Computed values

Formula, Space group, Theory, Remark, Formation energy per atom [eV per atom], experimental value
Mn4DyHo3P4, Pmmn, DFT (PBE), -, -0.8, -
TaZrSiN, R3m, DFT (PBE), -, -0.8, -
Mg4GeSiO8, F-43m, DFT (PBEsol), -, -2.6, -
SnCdSe2, P-6m2, DFT (LDA), doubtful: it includes the strain energy of another functional's geometry, -0.2, -
MnZnSeTe, R-3m, DFT (PBE), doubtful, -0.4, -
AgNaGeS3, P21, DFT (PBE), -, -0.5, -
AlInCd3O6, R3m, DFT (r2SCAN), doubtful: it includes the strain energy of another functional's geometry, -1.8, -
Mn2PCl, R3m, PET-OMat-S (machine-learned potential), doubtful: it relaxed to a cell whose proportions differ from the given one's by over 8%, -0.4, -
ordered HfS1.5Se0.5, P3m1, MACE-MPA-0+D3(BJ) (machine-learned potential), -, -1.6, -
Ge3SSeTe, P3m1, PET-MAD-S 1.6 (machine-learned potential), doubtful: it relaxed to a cell whose proportions differ from the given one's by over 8%, -0.1, -
AlTaO4, P-4m2, DFT (r2SCAN), -, -3.0, -
TiMo, Pmm2, r2SCAN+rVV10, doubtful: it includes the strain energy of another functional's geometry, -0.1, -
InGa3Al2Sb6, P3m1, DFT (PBEsol), -, -0.1, -
SrGdAl3O7, Cmm2, PBE+U, -, -3.6, -
NiSbS2Te2, P-6m2, PET-OMat-S (machine-learned potential), -, 0.1, -
A15 Nb3Sn, Pm-3n, DFT (PBEsol), -, -0.2, "NbSn0.3333 (alloy, Pm-3n): formation enthalpy -21.59 kJ/mol (298 K, Knudsen effusion mass spectrometry at high temperature)"
Mg4GaSb, R-3m, optB88-vdW, doubtful: it includes the strain energy of another functional's geometry, -0.3, -
NbCsO3, Amm2, DFT (PBE), -, -2.4, -
AlCu4Co3, P3m1, SevenNet-0 (machine-learned potential), -, 0.0, -
SnO2, P-3m1, SevenNet-l3i5+D3(BJ) (machine-learned potential), -, -1.6, "SnO2 (tetragonal, P42/mnm): formation enthalpy -581 kJ/mol (293 K)"
Hg3Os4Si3, C2/m, optB86b-vdW, doubtful: it includes the strain energy of another functional's geometry, 0.2, -
MnGaCsO4, Imm2, PBE+U, -, -1.9, -
SnNiCu2, F-43m, WC, -, -0.1, "SnNiCu2 (alloy, Fm-3m): formation enthalpy -0.1461 eV/atom (298 K, tin solution drop calorimetry)"
TmMn2C2, Fddd, DFT (PBE), -, -0.3, -
ReMoS3Se, Pmm2, rev-vdW-DF2, -, -0.6, -
Al2Hf3Ba3P2, P-4m2, SevenNet-l3i5 (machine-learned potential), doubtful: it relaxed to a cell whose proportions differ from the given one's by over 8%, 0.0, -
CsAuBr3, C2/m, revTPSS, doubtful: it includes the strain energy of another functional's geometry, -0.9, -
Ba2NbPbO6, Amm2, DFT (PBE), -, -2.4, -
Ga8Te3Se3S2, P3m1, DFT (LDA), doubtful: it includes the strain energy of another functional's geometry, -0.4, -
TlSe-type In0.5Ga0.5Se, -, DFT (r2SCAN), -, -0.6, -
Sc2Sb2Se3Te3, R3m, DFT (LDA), -, -0.9, -
Li4NbCu3O8, C2/m, DFT (PBEsol), -, -1.6, -